Compound, Symmetry, System, expt., Theory, Remark, Result
Mo6Ni11C5, C2/m, -, -, DFT-PBE, -, lattice parameter a 10.97 Å; cell length b 7.656 Å; lattice parameter c 6.536 Å; angle between the a and c axes of the conventional cell 120.8 degrees
chromium tantalum carbide (CrTaC2), P4/mmm, -, -, DFT-PBEsol, -, lattice parameter a 3.055 Å; lattice parameter c 4.294 Å; mass density 10.65 g cm⁻³; average nearest-neighbor distance 2.147 Å
GaAl3O6, Pm, +0.8% biaxial strain in the (001) plane, -, DFT-PBEsol, -, lattice parameter a 5.337 Å; cell length b 3.081 Å; lattice parameter c 6.081 Å; mass density 4.284 g cm⁻³; average nearest-neighbor distance 1.887 Å; shortest O–neighbor distance in the first coordination shell 1.742 Å
BaBiO2Br, I4mm, -1% uniaxial strain along [110], -, DFT-PBEsol, -, lattice parameter a 4.042 Å; lattice parameter c 13.55 Å; mass density 6.872 g cm⁻³; average nearest-neighbor distance 2.540 Å; shortest Bi–neighbor distance in the first coordination shell 2.239 Å; longest center-to-vertex distance in the Bi coordination polyhedron 2.239 Å
Sc4Zr2Ni2In, Immm, -, -, DFT-PBE, -, lattice parameter a 8.819 Å; cell length b 8.928 Å; lattice parameter c 9.352 Å
niobium phosphide (NbP), I4_1md, -, "a = 3.334, c = 11.378 Å (β, NbAs type), density 6.54 g/cm³ (tetragonal, theoretical density)", DFT-PBEsol, -, lattice parameter a 3.318 Å; lattice parameter c 11.29 Å; mass density 6.619 g cm⁻³; average nearest-neighbor distance 2.518 Å; minimum nearest-neighbour distance for Nb 2.518 Å
Pt2GeSi, Pmn2_1, "biaxial ε∥ = +1.5%, (010) plane", -, DFT-PBE, -, lattice parameter a 3.710 Å; cell length b 5.705 Å; lattice parameter c 6.173 Å; mass density 12.48 g cm⁻³; average nearest-neighbor distance 2.473 Å; shortest Ge–neighbor distance in the first coordination shell 2.512 Å
lead titanium tin oxide (Pb2TiSnO6), Pmm2, under an applied pressure of 6 GPa, -, DFT-PBEsol, -, lattice parameter a 3.957 Å; cell length b 7.859 Å; lattice parameter c 4.047 Å; mass density 8.933 g cm⁻³; average nearest-neighbor distance 2.036 Å; shortest Sn–neighbor distance in the first coordination shell 1.976 Å
intermetallic ErFe4Al8, I4/mmm, -, "a = 8.73, c = 5.04 Å (ThMn12 type, X-ray diffraction)", DFT-PBE, -, lattice parameter a 8.677 Å; lattice parameter c 5.016 Å
Ta6CN2, P312, -, -, DFT-PBEsol, -, lattice parameter a 5.299 Å; lattice parameter c 4.909 Å; mass density 15.66 g cm⁻³; average nearest-neighbor distance 2.152 Å
neodymium manganese indium silicide (Nd7Mn4InSi12), P4/m, -, -, DFT-PBE, -, lattice parameter a 10.47 Å; lattice parameter c 4.280 Å
Pt2Ru2GeSi3, Pm, -, -, DFT-r2SCAN, -, lattice parameter a 5.668 Å; cell length b 3.201 Å; lattice parameter c 6.390 Å; mass density 10.73 g cm⁻³; average nearest-neighbor distance 2.425 Å; angle between the a and c axes of the conventional cell 90.16 degrees
Sr2AuSbS4, Pmmm, under an applied pressure of 1.5 GPa, -, DFT-PBEsol, -, lattice parameter a 4.058 Å; cell length b 5.574 Å; lattice parameter c 8.182 Å; mass density 5.583 g cm⁻³; average nearest-neighbor distance 2.786 Å; average Sr-site bond length (6 nearest neighbors) 2.853 Å
cadmium mercury telluride (CdHgTe2), P-4m2, -, -, DFT-PBEsol, -, lattice parameter a 4.604 Å; lattice parameter c 6.495 Å; mass density 6.853 g cm⁻³; average nearest-neighbor distance 2.815 Å
intermetallic MnAuAl4, I422, -0.75% uniaxial deformation along [001], -, DFT-PBE, -, lattice parameter a 6.192 Å; lattice parameter c 5.126 Å; mass density 6.079 g cm⁻³; average nearest-neighbor distance 2.621 Å; shortest Mn–neighbor distance in the first coordination shell 2.563 Å; longest center-to-vertex distance in the Mn coordination polyhedron 2.651 Å
HfVO4, Pc, at 7.5 GPa, -, DFT-PBEsol, -, lattice parameter a 4.842 Å; cell length b 4.784 Å; lattice parameter c 5.236 Å; mass density 8.087 g cm⁻³; average nearest-neighbor distance 1.882 Å; average V-site bond length (7 nearest neighbors) 2.087 Å
dysprosium nickel silicide (DyNi10Si2), P4/nmm, -, "a = 8.183, c = 4.66 Å (diffraction)", DFT-PBE, -, lattice parameter a 8.158 Å; lattice parameter c 4.664 Å
intermetallic TiNiCuAl, P4mm, -, -, DFT-PBE, -, lattice parameter a 2.878 Å; lattice parameter c 6.477 Å; mass density 6.100 g cm⁻³; average nearest-neighbor distance 2.543 Å; shortest Al–neighbor distance in the first coordination shell 2.495 Å; longest center-to-vertex distance in the Al coordination polyhedron 2.566 Å
yttrium aluminum oxide (YAlO3), Imma, -, "YAlO3 (orthorhombic, Pnma): density 5.35 g/cm³ (single crystal, undoped)", DFT-r2SCAN, -, lattice parameter a 5.202 Å; cell length b 7.412 Å; lattice parameter c 5.243 Å; mass density 5.385 g cm⁻³; average nearest-neighbor distance 1.956 Å; shortest Al–neighbor distance in the first coordination shell 1.880 Å
K2AgGaCl6, Fm-3m, -0.5% biaxial strain in the (111) plane, -, DFT-PBEsol, -, lattice parameter a 9.968 Å; mass density 3.142 g cm⁻³; average nearest-neighbor distance 2.626 Å; shortest Cl–neighbor distance in the first coordination shell 2.375 Å; longest center-to-vertex distance in the Cl coordination polyhedron 2.609 Å; out-of-plane strain ε⊥ for the (111) orientation 0.637 %
SbGa2BN4, Cm, under an applied pressure of 5 GPa, -, DFT-PBEsol, -, lattice parameter a 11.30 Å; cell length b 2.966 Å; lattice parameter c 5.468 Å; mass density 6.425 g cm⁻³; average nearest-neighbor distance 1.781 Å
tantalum niobium vanadium carbide (TaNbVC2), R3m, -, -, DFT-r2SCAN, -, lattice parameter a 3.093 Å; lattice parameter c 21.66 Å; mass density 9.681 g cm⁻³; average nearest-neighbor distance 2.143 Å; shortest Ta–neighbor distance in the first coordination shell 2.143 Å; longest center-to-vertex distance in the Ta coordination polyhedron 2.143 Å
thortveitite (Sc2Si2O7), -, "biaxial ε∥ = -2%, (001) plane", "Sc2Si2O7 (C2/m): a = 6.503, b = 8.498, c = 4.682 Å (structure refinement, on the paper's own axes); unstrained Sc2Si2O7 (C2/m): density 3.39 g/cm³", DFT-PBEsol, -, lattice parameter a 6.357 Å; cell length b 8.332 Å; lattice parameter c 4.786 Å; mass density 3.456 g cm⁻³; average nearest-neighbor distance 1.708 Å; shortest Si–neighbor distance in the first coordination shell 1.612 Å
intermetallic VFe6Co5, Cmmm, -, -, DFT-PBE, doubtful, lattice parameter a 5.686 Å; cell length b 17.07 Å; lattice parameter c 2.891 Å; mass density 8.057 g cm⁻³; average nearest-neighbor distance 2.472 Å; shortest Co–neighbor distance in the first coordination shell 2.467 Å
HfO2, P42/nmc, -0.8% biaxial strain in the (001) plane, unstrained HfO2 (phase not stated): density 10.2 g/cm³, DFT-PBEsol, -, lattice parameter a 3.524 Å; lattice parameter c 5.149 Å; mass density 10.93 g cm⁻³; average nearest-neighbor distance 2.049 Å; shortest Hf–neighbor distance in the first coordination shell 2.049 Å; longest center-to-vertex distance in the Hf coordination polyhedron 2.049 Å
TaWCN, Cm, +4.5% uniaxial deformation along [010], -, DFT-PBEsol, -, lattice parameter a 7.535 Å; cell length b 3.052 Å; lattice parameter c 4.990 Å; mass density 15.04 g cm⁻³; average nearest-neighbor distance 2.181 Å; shortest W–neighbor distance in the first coordination shell 2.197 Å
vacancy-ordered double perovskite Rb2TeCl6, -, -, "a = 10.25 Å (K2PtCl6 type (J1_1)), density 3.146 g/cm³", DFT-PBE, -, lattice parameter a 10.54 Å; mass density 2.897 g cm⁻³; average nearest-neighbor distance 2.823 Å; shortest Te–neighbor distance in the first coordination shell 2.565 Å; longest center-to-vertex distance in the Te coordination polyhedron 2.565 Å
tantalum tungsten silicide (TaWSi4), C2/m, -3% uniaxial deformation along [100], -, DFT-PBE, -, lattice parameter a 8.396 Å; cell length b 3.284 Å; lattice parameter c 6.513 Å; mass density 9.470 g cm⁻³; average nearest-neighbor distance 2.605 Å; shortest Si–neighbor distance in the first coordination shell 2.601 Å
intermetallic LaNi2Zn, P6_3/mmc, -, -, DFT-PBEsol, -, lattice parameter a 5.194 Å; lattice parameter c 16.16 Å; mass density 8.487 g cm⁻³; average nearest-neighbor distance 2.602 Å; shortest La–neighbor distance in the first coordination shell 2.907 Å; longest center-to-vertex distance in the La coordination polyhedron 3.356 Å
In6PAs4Sb, R3, -, -, DFT-PBE, -, lattice parameter a 7.601 Å; lattice parameter c 21.63 Å; mass density 5.252 g cm⁻³; average nearest-neighbor distance 2.657 Å; shortest As–neighbor distance in the first coordination shell 2.677 Å; longest center-to-vertex distance in the As coordination polyhedron 2.702 Å
ScSnGeSbSe5, P3m1, "biaxial ε∥ = -1%, (0001) plane", -, rVV10, -, lattice parameter a 4.033 Å; lattice parameter c 16.56 Å; mass density 5.359 g cm⁻³; average nearest-neighbor distance 2.808 Å; shortest Ge–neighbor distance in the first coordination shell 2.794 Å; longest center-to-vertex distance in the Ge coordination polyhedron 2.957 Å
antiperovskite Sr3SnO, Pm-3m, -, "a = 5.139 Å (cubic antiperovskite, single crystal, literature diffraction value), density 4.78 g/cm³ (perovskite type)", DFT-PBEsol, -, lattice parameter a 5.092 Å; mass density 5.001 g cm⁻³; average nearest-neighbor distance 2.757 Å